First-principles data

In experiments on CuInO2 (R-3m), the volume is 13.60 Å³/atom (diffraction). When CuInO2 (R3m) is calculated with DFT-LDA, the volume is 13.1 Å³/atom.

When TiMoS5 (Pmn21, no. 31) (at p = 1 GPa) is calculated with DFT (PBEsol) (remark: doubtful: the cell's symmetry or starting geometry may have kept it from a lower structure), the DOS within ~0.4 eV of E_F is 0.482 states/eV per atom.

We ran HSE06@PBE on Cd2Zn2SSe3 (Pm, no. 6) and found that its calculated bandgap energy is 1.82 eV.

When Ga3AsSb2 (Imm2, no. 44) (+5.4% [010]/[001] shear strain) is calculated with r2SCAN meta-GGA, the E_strain is 11.56 meV atom⁻¹ and the shear stress is 2.569 GPa.

When In2GaP3 (P3m1, no. 156) (at the lattice parameters of In2GaAs3) is calculated with r2SCAN meta-GGA, the elastic stiffness c33 is 105.6 GPa, the elastic stiffness c44 is 32.27 GPa, the VRH Poisson's ratio is 0.177, the longitudinal sound speed in the polycrystalline material is 4.701 km/s, the S-wave velocity of the polycrystalline material is 2.946 km/s and the Θ_D (elastic) is 323.6 K.

When IrSbS (Pca21, no. 29) is calculated with DFT (PBEsol) (remark: without LO-TO splitting), the highest optical phonon frequency at Γ is 362 1/cm.

When In2AlPSb2 (Cm, no. 8) (biaxial ε_∥ = -0.8%, (001) plane) is calculated with optB88-vdW, the E_strain is 0.966 meV atom⁻¹ and the average in-plane stress (σ_xx + σ_yy)/2 (tensile > 0) is -0.631 GPa.

We ran DFT (PBEsol) on Al3NPSb (P3m1, no. 156) (-1.5% axial strain in the [11-20] direction) and found that its volume is 18.8 Å³/atom.

We ran DFT (PBEsol) on HgZnO2 (R3m, no. 160) and found that its wavenumber of the lowest-lying optical phonon at the Brillouin zone centre (negative if imaginary) is 24.82 1/cm.

We ran DFT (PBE) on NiCdGa4Bi4 (C222, no. 21) (at p = 4.5 GPa) and found that its DOS within ~0.2 eV of E_F is 0.506 states/eV per atom.

In the lab, unstrained AgI (F-43m) shows a volume of 34.31 Å³/atom (diffraction). We ran DFT (PBE) on AgI (F-43m, no. 216) (biaxial ε_∥ = +3%, (001) plane) and found that its volume is 36.8 Å³/atom.

We ran PET-OMat-S (machine-learned potential) on Mg2Cd2SSeTe2 (Pmm2, no. 25) (remark: without LO-TO splitting) and found that its highest optical phonon frequency at Γ is 291 1/cm.

Experimentally, AlP (F-43m) has a band gap of 2.5 eV (sphalerite, 298 K). We ran HSEsol on zinc-blende AlP and found that its calculated bandgap energy is 2.22 eV.

As measured, Rh2Sn (Pnma) has a = 5.52, b = 4.221, c = 8.209 Å (diffraction, on the paper's own axes). We ran r2SCAN meta-GGA on Rh2Sn (Pnma, no. 62) (+1% axial strain in the [010] direction) and found that its unit-cell parameter a is 5.534 angstrom, its lattice parameter b is 4.270 angstrom, its c-axis length is 8.030 angstrom, its ρ is 11.36 g/cc, its mean nearest-neighbour distance is 2.661 angstrom and its shortest center-to-vertex distance in the Sn coordination polyhedron is 2.646 angstrom.

When NaYAsBr (R3m, no. 160) (biaxial ε_∥ = +1%, (0001) plane) is calculated with revPBE, the calculated bandgap energy is 2.13 eV.

We ran DFT (PBEsol) on Ag2PdH4 (I4/mmm) and found that its E_form is 0.13 eV/atom.